r2SCAN meta-GGA predicts that Sr7ZrB6O18 [R-3] (remark: without LO-TO splitting) has a highest phonon wavenumber at q = 0 (without LO–TO splitting) of 1368 cm-1.
r2SCAN meta-GGA gives La2Ba2O5 [Pnma] (remark: without LO-TO splitting) a highest phonon wavenumber at q = 0 (without LO–TO splitting) of 570 cm-1.
r2SCAN meta-GGA predicts that Rh2Se3O9 [P63/m] (remark: without LO-TO splitting) has a highest phonon wavenumber at q = 0 (without LO–TO splitting) of 869 cm-1.
r2SCAN meta-GGA gives SrGe2O5 [P-1] (remark: without LO-TO splitting) a highest phonon wavenumber at q = 0 (without LO–TO splitting) of 850 cm-1.
r2SCAN meta-GGA gives Sc5CsS8 [C2/m] (remark: without LO-TO splitting) a highest phonon wavenumber at q = 0 (without LO–TO splitting) of 382 cm-1.
r2SCAN meta-GGA gives AgCa [Cmcm] (remark: without LO-TO splitting) a highest phonon wavenumber at q = 0 (without LO–TO splitting) of 178 cm-1.
r2SCAN+U gives NiO2F [C2221] (remark: without LO-TO splitting) a highest phonon wavenumber at q = 0 (without LO–TO splitting) of 1152 cm-1.
r2SCAN meta-GGA predicts that TaLi5O5 [C2/m] (remark: without LO-TO splitting) has a highest phonon wavenumber at q = 0 (without LO–TO splitting) of 755 cm-1.
r2SCAN meta-GGA predicts that MnNi3S4 [P-43m] (remark: without LO-TO splitting) has a highest phonon wavenumber at q = 0 (without LO–TO splitting) of 412 cm-1.
r2SCAN meta-GGA predicts that Sr2Pt3O9 [I23] (remark: without LO-TO splitting) has a highest phonon wavenumber at q = 0 (without LO–TO splitting) of 669 cm-1.
Experiment gives SiO2 (P42/mnm) a highest zone-centre phonon of 966.2 cm⁻¹ (Raman). r2SCAN meta-GGA gives coesite (SiO2) [C2/c] (remark: without LO-TO splitting) a highest phonon wavenumber at q = 0 (without LO–TO splitting) of 1226 cm-1.
r2SCAN+U predicts that NiBi12O20 [C2] (remark: without LO-TO splitting) has a highest phonon wavenumber at q = 0 (without LO–TO splitting) of 627 cm-1.
As measured, BaO2 (I4/mmm) has a highest zone-centre phonon of 843 cm⁻¹ (powder, Raman). r2SCAN meta-GGA gives BaO2 [P21/c] (remark: without LO-TO splitting) a highest phonon wavenumber at q = 0 (without LO–TO splitting) of 889 cm-1.
PBEsol+U predicts that UCoS3 [Pnma] (remark: without LO-TO splitting) has a highest phonon wavenumber at q = 0 (without LO–TO splitting) of 371 cm-1.
r2SCAN+U predicts that columbite-(Mn) (Nb2MnO6) (remark: without LO-TO splitting) has a highest phonon wavenumber at q = 0 (without LO–TO splitting) of 863 cm-1.
r2SCAN+U predicts that V2Ni2O7 [P21/c] (remark: without LO-TO splitting) has a highest phonon wavenumber at q = 0 (without LO–TO splitting) of 972 cm-1.
r2SCAN meta-GGA predicts that RbNbO9S2 [Pnma] (remark: has imaginary modes; without LO-TO splitting) has a highest phonon wavenumber at q = 0 (without LO–TO splitting) of 1343 cm-1.
r2SCAN meta-GGA predicts that cubic perovskite AlLaO3 (remark: without LO-TO splitting) has a highest phonon wavenumber at q = 0 (without LO–TO splitting) of 664 cm-1.
r2SCAN+rVV10 predicts that SnSiO3 [R-3] (remark: without LO-TO splitting) has a highest phonon wavenumber at q = 0 (without LO–TO splitting) of 811 cm-1.
r2SCAN meta-GGA predicts that Be2Cr [P63/mmc] (remark: without LO-TO splitting) has a highest phonon wavenumber at q = 0 (without LO–TO splitting) of 797 cm-1.
r2SCAN meta-GGA gives PtCu3O6 [R3] (remark: without LO-TO splitting) a highest phonon wavenumber at q = 0 (without LO–TO splitting) of 615 cm-1.
r2SCAN+rVV10 gives Cu2Ba3Cs2Sb2S10 [C2/m] (remark: without LO-TO splitting) a highest phonon wavenumber at q = 0 (without LO–TO splitting) of 426 cm-1.
r2SCAN meta-GGA predicts that PdCaBa3O6 [R-3c] (remark: without LO-TO splitting) has a highest phonon wavenumber at q = 0 (without LO–TO splitting) of 531 cm-1.
r2SCAN+U gives Ti4Cr2Ba2O13 [C2/m] (remark: without LO-TO splitting) a highest phonon wavenumber at q = 0 (without LO–TO splitting) of 872 cm-1.
r2SCAN meta-GGA predicts that CoB [Pnma] (remark: without LO-TO splitting) has a highest phonon wavenumber at q = 0 (without LO–TO splitting) of 735 cm-1.
r2SCAN meta-GGA gives ZnTeF6 [R-3] (remark: without LO-TO splitting) a highest phonon wavenumber at q = 0 (without LO–TO splitting) of 560 cm-1.
r2SCAN meta-GGA predicts that MoNa4O2N2 [P-1] (remark: without LO-TO splitting) has a highest phonon wavenumber at q = 0 (without LO–TO splitting) of 931 cm-1.
r2SCAN meta-GGA predicts that Ta2CaO6 [C2/m] (remark: without LO-TO splitting) has a highest phonon wavenumber at q = 0 (without LO–TO splitting) of 863 cm-1.
r2SCAN meta-GGA predicts that SnCaN2 [R-3m] (remark: without LO-TO splitting) has a highest phonon wavenumber at q = 0 (without LO–TO splitting) of 580 cm-1.
r2SCAN meta-GGA predicts that AgMnLa2As2O2 [P-4m2] (remark: without LO-TO splitting) has a highest phonon wavenumber at q = 0 (without LO–TO splitting) of 410 cm-1.
r2SCAN+U gives Co2Sr3O5Cl2 [Imm2] (remark: without LO-TO splitting) a highest phonon wavenumber at q = 0 (without LO–TO splitting) of 714 cm-1.
r2SCAN+U predicts that SrMnGe2O6 [C2/c] (remark: without LO-TO splitting) has a highest phonon wavenumber at q = 0 (without LO–TO splitting) of 825 cm-1.